DFT results

Within r2SCAN, Pt2Pd5 (C2/m) (+2% equibiaxial strain in (001)) is found to have an a of 8.940 Å, a lattice constant b of 3.999 Å, a unit-cell edge length c of 6.002 Å, a D_calc of 14.37 g/cm3, an average nearest-neighbor distance of 2.731 Å and a distance from palladium to the closest atom in its first coordination shell of 2.719 Å. Within HSE06+D3, CO2-III (Cmce) (remark: doubtful: two programs disagree under rVV10) is found to have an a of 5.581 Å and a lattice constant b of 4.969 Å. Within r2SCAN, In3Ga4SbAs6 (R3m) (-1% equibiaxial strain in (0001)) is found to have an a of 4.150 Å, a unit-cell edge length c of 72.38 Å, a D_calc of 5.513 g/cm3, an average nearest-neighbor distance of 2.499 Å, a distance from antimony to the closest atom in its first coordination shell of 2.588 Å and a first-shell Sb bond distance (max.) of 2.821 Å. Within HSE06+D3, C4H6N2S4 (P-1) (external pressure of 1 GPa) is found to have an a of 5.950 Å, a lattice constant b of 8.143 Å, a unit-cell edge length c of 9.190 Å, a D_calc of 1.758 g/cm3, an average nearest-neighbor distance of 1.267 Å and a d_avg (S site to first-shell neighbours) of 1.681 Å. Hf4Ta4MnRu7 (P-43m) was studied in PBEsol, where its a equals 6.318 Å, its D_calc equals 14.48 g/cm3 and its average nearest-neighbor distance equals 2.721 Å. Cr3NbTi2N6 (P3m1) was studied in PBEsol, where its a equals 2.980 Å, its unit-cell edge length c equals 14.20 Å, its D_calc equals 6.519 g/cm3 and its average nearest-neighbor distance equals 2.065 Å. WMoIr2Co4 (Amm2) was studied in PBEsol, where its a equals 4.141 Å, its lattice constant b equals 5.263 Å, its unit-cell edge length c equals 9.062 Å, its D_calc equals 15.13 g/cm3, its average nearest-neighbor distance equals 2.540 Å and its distance from iridium to the closest atom in its first coordination shell equals 2.555 Å. Within r2SCAN, Ba2In2O5 (Ima2) (+1% uniaxial strain along [010]) is found to have an a of 16.62 Å, a lattice constant b of 6.207 Å, a unit-cell edge length c of 5.982 Å, a D_calc of 6.288 g/cm3, an average nearest-neighbor distance of 2.221 Å and a distance from barium to the closest atom in its first coordination shell of 2.647 Å. Experiment gives Ba2In2O5 (Ima2) a = 16.754, b = 6.105, c = 5.973 Å (diffraction, on the paper's own axes). Within r2SCAN, CdSnAs2 (Fdd2) is found to have an a of 8.692 Å, a lattice constant b of 8.693 Å, a unit-cell edge length c of 12.03 Å, a D_calc of 5.569 g/cm3 and an average nearest-neighbor distance of 2.634 Å. In experiments on CdSnAs2 (chalcopyrite, I-42d), the density is 5.72 g/cm³. Na3Mn2BiO6 (C2) (+2.25% biaxial strain in the (001) plane) was studied in r2SCAN, where its a equals 5.926 Å, its lattice constant b equals 9.539 Å, its unit-cell edge length c equals 5.791 Å, its D_calc equals 5.317 g/cm3, its average nearest-neighbor distance equals 2.078 Å and its distance from oxygen to the closest atom in its first coordination shell equals 1.934 Å. Ruddlesden–Popper K2SrTa2O7 (-2% [110] uniaxial strain) was studied in HSE06, where its a equals 3.951 Å, its unit-cell edge length c equals 21.96 Å, its D_calc equals 6.199 g/cm3, its average nearest-neighbor distance equals 2.143 Å, its distance from oxygen to the closest atom in its first coordination shell equals 1.849 Å and its first-shell O bond distance (max.) equals 2.113 Å. As measured, unstrained K2SrTa2O7 (I4/mmm) has a = 3.986, c = 21.785 Å (powder X-ray diffraction). Co4AuSn5 (P4/mmm) was studied in PBEsol, where its a equals 3.095 Å, its unit-cell edge length c equals 16.99 Å, its D_calc equals 10.47 g/cm3 and its average nearest-neighbor distance equals 2.721 Å. LuCoGaO4 (Cm) was studied in r2SCAN, where its a equals 5.875 Å, its lattice constant b equals 3.388 Å, its unit-cell edge length c equals 8.610 Å, its D_calc equals 7.319 g/cm3, its average nearest-neighbor distance equals 1.981 Å and its β (conventional cell) equals 103.3 degrees. Within HSE06, CsGeBiI6 (P312) is found to have an a of 7.843 Å, a unit-cell edge length c of 8.773 Å, a D_calc of 4.179 g/cm3 and an average nearest-neighbor distance of 3.124 Å. Within r2SCAN, Zr5TiGa2C2 (Amm2) is found to have an a of 8.810 Å, a lattice constant b of 3.382 Å, a unit-cell edge length c of 11.58 Å, a D_calc of 6.424 g/cm3 and an average nearest-neighbor distance of 2.367 Å. Within r2SCAN, ordered Ge1.5Si1.5C (Pm) (+1% equibiaxial strain in (001)) is found to have an a of 6.008 Å, a lattice constant b of 3.549 Å, a unit-cell edge length c of 6.162 Å, a D_calc of 4.123 g/cm3, an average nearest-neighbor distance of 1.997 Å and a distance from carbon to the closest atom in its first coordination shell of 1.580 Å.